Within PET-OMAD-S+D3(BJ) (machine-learned potential), Bi4Te3S3 (Pmn21) (remark: doubtful: it relaxed to a cell whose proportions differ from the given one's by over 8%) is found to have a mean atomic volume of 27.7 Å3/atom.
Within SevenNet-0 (machine-learned potential), La7Zn (Fm-3m) is found to have a mean atomic volume of 34.1 Å3/atom.
Within DFT-r2SCAN, MoRh (P-6m2) is found to have a mean atomic volume of 14.6 Å3/atom.
Within DFT-PBEsol, Pd4W (I4/m) is found to have a mean atomic volume of 14.5 Å3/atom.
Within DFT-PBEsol, NiAs-type CuSn (P63/mmc) (+2.4% biaxial strain in the (10-10) plane) is found to have a mean atomic volume of 18.7 Å3/atom. Experimentally, unstrained CuSn (P63/mmc) has a volume of 19.33 Å³/atom (diffraction).
CuNi2Co (R-3m) was studied in DFT-r2SCAN, where its mean atomic volume equals 10.8 Å3/atom.
Within HSE06+D3(BJ), HgZnMgCl6 (Cm) is found to have a mean atomic volume of 22.6 Å3/atom.
LaAcCs2Se2S2 (P2/m) was studied in DFT-HSE06, where its mean atomic volume equals 35.9 Å3/atom.
Within DFT-PBEsol, HgCdMgS3 (P3m1) is found to have a mean atomic volume of 24.3 Å3/atom.
Nb3TaSe2 (P4mm) (+3% biaxial strain in the (001) plane) was studied in vdW-DF-cx, where its mean atomic volume equals 19.1 Å3/atom.
IrRh2Pt (I4/mmm) was studied in MACE-MPA-0 (machine-learned potential), where its mean atomic volume equals 14.5 Å3/atom.
bcc lithium metal (+2.4% uniaxial strain along [001]) was studied in DFT-r2SCAN, where its mean atomic volume equals 21.0 Å3/atom. Experiment gives unstrained Li (Im-3m) a volume of 21.05 Å³/atom (20 K, diffraction).
Within AM05, LaAuZnGa2 (I-4m2) is found to have a mean atomic volume of 19.6 Å3/atom.
Within rVV10, SnTe (tin(II) telluride) (Pnma) (at 4 GPa) is found to have a mean atomic volume of 30.2 Å3/atom. In experiments on SnTe (Fm-3m) at ambient pressure, the volume is 31.55 Å³/atom (diffraction).
Within PET-OMAD-S (machine-learned potential), AuSbO4 (C2/c) is found to have a mean atomic volume of 16.6 Å3/atom.
Hf3TiPb2 (Fmm2) was studied in DFT-HSE06, where its mean atomic volume equals 22.3 Å3/atom.